Computed values

Zn2Ti3O8 in P4332, interstitial H by the study of a defect in HSE06 (with r2SCAN's lattice and size correction) -> defect's deepest level by HSE06, from the nearer band edge 0.60 eV, interstitial hydrogen's donor level below the conduction-band bottom, by HSE06 0.60 eV, formation energy of interstitial H⁺ at the valence-band top, from H2 gas, by HSE06 -2.74 eV
Al4SnBi2Te in I-42m by an optimally tuned hybrid with spin-orbit coupling -> calculated band gap 0.71 eV
Cd2SeTe3Zn2(1 1 -1) slab in C2 by HSE06, as a correction to r2SCAN+rVV10 -> ionisation energy by HSE06 5.73 eV, electron affinity by HSE06 at the most stable face 3.87 eV
kotulskite (PdTe) in P63/mmc, (10-10) surface by RPBE -> adsorption energy of H by RPBE 0.25 eV, adsorption energy of OOH by RPBE 4.264 eV, adsorption energy of H less that of OOH by RPBE -4.02 eV
Na2O2 in P-62m, (10-12) surface by r²SCAN (remark: may be polar) -> surface energy 0.80 J/m²
Cu2In2S5Zn in Cm, Ag incorporated on the In sublattice by the study of a defect (r2SCAN, against HSE06's band edges) -> defect's formation energy in mid-gap, under the growth that favours it 0.50 eV
O5Pb2W in C2/m by DD-RSH-CAM with spin-orbit coupling -> calculated band gap 4.80 eV [expt.: band gap = 3.9 eV (powder, UV/Vis reflectance absorption edge)]
zinc-blende GaAs in F-43m by r2SCANh -> calculated band gap 1.49 eV [expt.: band gap = 1.42 eV (300 K, bulk)]
CoGaHf4 in P4/mcc by r²SCAN -> volume 18.8 Å³ per atom
TiTeSe in P3m1 by r2SCAN+rVV10 -> formation energy -1.08 eV per atom
CuSb3Sn2 in I-4m2 by r2SCAN+rVV10 -> volume 31.6 Å³ per atom
Co4Sc5Zr in P4/mmm by r²SCAN -> energy of the cheapest swap of two unlike atoms -0.26 eV
CaF6Si in R-3 by r2SCAN+rVV10 -> shear modulus 22 GPa, Young's modulus 50 GPa
GeTa3Te6 in Pnma by r2SCAN+rVV10 -> formation energy -0.43 eV per atom
Cu2Sn2Sr(4 0 -1) slab in C2/m by r2SCAN+rVV10 -> work function 3.65 eV
Ni3Zn in I4/mmm, neutral Zn vacancy by r²SCAN -> change of the net moment by a vacancy 1.08 μB